Q: What does r2SCAN meta-GGA give for V2SiO5 (#141) (ε_[001] = -3%, uniaxial)?
A: The lattice constant a is 5.403 Å, the c is 12.05 Å, the ρ is 3.965 g cm⁻³, the mean NN distance is 1.766 Å, the minimum distance from O to its nearest neighbors is 1.621 Å and the first-shell O bond distance (max.) is 2.023 Å.

Task: estimate the DFT (PBEsol) result for CdNbCu4 (#216).
Answer: bulk modulus 161 GPa

Task: estimate the MACE-MPA-0 (machine-learned potential) result for Y4ZrSc3P4 (#12).
Answer: Hill shear modulus 53.90 GPa, E_VRH 133.2 GPa, highest Gamma-point phonon wavenumber of the calculated cell 257.2 cm^-1, ΔE_mix vs. I4/mmm YScP and I4/mmm YZrP 4.762 meV/atom, νH 0.236 and longitudinal acoustic velocity (polycrystalline average) 5.750 km s⁻¹

Q: What does DFT (PBEsol) give for Cs2LiAlCl6 (#164)?
A: The elastic tensor component C13 is 2.38 GPa, the elastic tensor component C33 is 40.60 GPa, the elastic tensor component C44 is 3.50 GPa, the νH is 0.276, the longitudinal acoustic velocity (polycrystalline average) is 2.730 km s⁻¹ and the S-wave velocity of the polycrystalline material is 1.518 km s⁻¹.

Q: What does DFT-LDA give for B2PAs (I-42d)?
A: The formation energy from the elements is -0.24 eV/atom.

Q: What does r2SCAN meta-GGA give for RuAl2 (#139) ([001] axis strained by +2.25%, remaining dimensions unchanged) (remark: without LO-TO splitting)?
A: The highest Γ-point phonon frequency is 438 cm^-1.

Task: estimate the DFT (PBEsol) result for ZnPbSn2S2Se2 (#10).
Answer: ΘD (elastic) 223.5 K

Q: What does HSE06 hybrid DFT give for rock-salt gallium monophosphide?
A: The N(E) within ~0.2 eV of EF is 0.466 states/eV per atom and the average band velocity magnitude at EF is 8.663 10⁵ m/s.

Q: What does mBEEF give for hexagonal lanthanum sesquioxide (#164)?
A: The atomic volume is 16.4 Å^3/atom.
Experiment gives La2O3 (Ia-3) a volume of 18.62 Å³/atom (diffraction).

Task: estimate the PET-OMat-S (machine-learned potential) result for RhPt2Zn (#65) (under biaxial strain of -3% in the (001) plane).
Answer: atomic volume 14.3 Å^3/atom

Task: estimate the DFT (PBEsol) result for YAgSe2 (C2/m).
Answer: directionally averaged hole effective mass (harmonic mean) 0.324 mₑ, Hill shear modulus 19.94 GPa, E_VRH 52.45 GPa, highest Gamma-point phonon wavenumber of the calculated cell 201.7 cm^-1, νH 0.315 and longitudinal acoustic velocity (polycrystalline average) 3.530 km s⁻¹

Q: What does DFT (PBEsol) give for LaInGa (#156)?
A: The N(E) within ~0.2 eV of EF is 0.537 states/eV per atom, the average band velocity magnitude at EF is 4.398 10⁵ m/s, the Hill shear modulus is 39.65 GPa, the E_VRH is 97.65 GPa, the elastic tensor component C11 is 137.4 GPa and the elastic tensor component C12 is 32.36 GPa.